Computed values

We ran HSE06 hybrid DFT on Zn2AlTaN4 in I-4 and found that its atomic volume is 12.0 Å3/atom.

When AgZn2InSe4 in I-42m (carriers: electrons) is calculated with full matrix elements in PBEsol, on HSE06's bands, the mobility of electrons from a full-matrix-element calculation is 1300 cm²/Vs.

We ran r2SCAN meta-GGA on delafossite CuCrO2 and found that its atomic volume is 10.8 Å3/atom. Measurements on CuCrO2 (R-3m) find a volume of 10.91 Å³/atom (diffraction).

We ran r2SCAN meta-GGA on MgPdAs in No. 139 and found that its shear elastic modulus is 22 GPa and its elastic modulus (E) is 62 GPa.

We ran G0W0 from r²SCAN on Ti6Sb2O in No. 164 (start: r²SCAN) and found that its G0W0 quasiparticle lifetime of electrons 2 eV above the Fermi level is 3.8 fs, its inelastic mean free path (IMFP) of 2 eV electrons from G₀W₀ is 0.6 nm, its hot-hole lifetime at 2 eV (G0W0) is 2.9 fs, its hole IMFP at 2 eV (G0W0) is 0.4 nm and its inelastic mean free path (IMFP) of 5 eV electrons from G₀W₀ is 0.4 nm.

When LiNiAl2 in No. 225 is calculated with phonons alone in r²SCAN, at 300 K, the electron MFP at 300 K from r²SCAN is 21.8 nm.

We ran r2SCAN meta-GGA on the Ta2BeB2 (201) surface in No. 127 and found that its surface energy σ is 2.64 J/m².

When cubic HfW2O8 is calculated with r2SCAN meta-GGA, the calculated density is 5.81 g/cm^3, the ΔE vs. competing phases is 40 meV atom⁻¹ and the crystal binding energy relative to isolated atoms is 6.77 eV atom⁻¹.